| Formula | Space group | System | measured | Functional | Remark | Theoretical band gap E<sub>g</sub> [eV] |
|---|---|---|---|---|---|---|
| HBiSe$_2$O$_6$ | Cc, no. 9 | 2D sheet, 2-layer | - | HSEsol+SOC | - | 3.96 |
| tetragonal AlFe<sub>2</sub> | I4<sub>1</sub>/amd | (110) surface, slab thickness = 7.6 Å | - | hybrid DFT (HSE06) | - | 0.00 |
| Ba2MgSn6 | P-3m1 | (11-20) surface, 10.4 Å film | - | r2SCAN+D3(BJ)-ATM | - | 0.00 |
| SrPdAgSi2 | I-4m2 | (100) surface, 6.5 Å film | - | vdW-DF3-opt2 | - | 0.00 |
| rhombohedral strontium titanate (SrTiO<sub>3</sub>) | R-3 | - | SrTiO3 (perovskite): band gap 3.2 eV (indirect, approximate) | MS0 | - | 4.33 |
| monoclinic CuMnSrTe<sub>3</sub> | P2<sub>1</sub>/m | - | - | r2SCAN+rVV10 | - | 0.00 |
| BaMgSnAs2 | Cmc21 | (100) surface, 4.5 Å film | - | hybrid DFT (HSE06) | - | 1.89 |
| Ag2CdP2S6 | C2/c | - | band gap 2.49 eV (298 K, diffuse reflectance) | r2SCAN+D4 | - | 2.33 |
| L12 NbRu<sub>3</sub> | - | (311) surface, slab thickness = 4.6 Å | bulk NbRu3 (phase not stated): band gap 0 eV (a metal, no gap) | hybrid DFT (HSE06) | - | 0.00 |
| monoclinic HgPbS<sub>3</sub>Zn | C2 | - | - | DFT (PBEsol) | - | 0.41 |
| orthorhombic mercury selenide (HgSe) | Pmn2<sub>1</sub> | (100) surface, slab thickness = 9.8 Å | bulk HgSe (F-43m): band gap 0.0 eV (zero-gap material) | DFT (PBEsol) | doubtful: the gap is so narrow that the bands may be crossed or inverted | 0.07 |
| rhombohedral Ca<sub>5</sub>Ni<sub>2</sub>S<sub>12</sub>Sr<sub>3</sub> | R32 | - | - | B1WC | - | 1.24 |
| monoclinic Ga<sub>2</sub>ScSe<sub>6</sub>Y<sub>3</sub> | Cm | - | - | DFT (PBEsol) | - | 0.00 |
| cubic AuCa<sub>2</sub>Pd | Fm-3m | (110) surface, slab thickness = 12.5 Å | - | hybrid DFT (HSE06) | - | 0.00 |
| La2Pd2ZnSn | Pmc21 | - | - | DFT (r2SCAN) | - | 0.00 |
| monoclinic HfSe<sub>8</sub>Ta<sub>2</sub>Ti | Cm | - | - | rVV10 | - | 0.00 |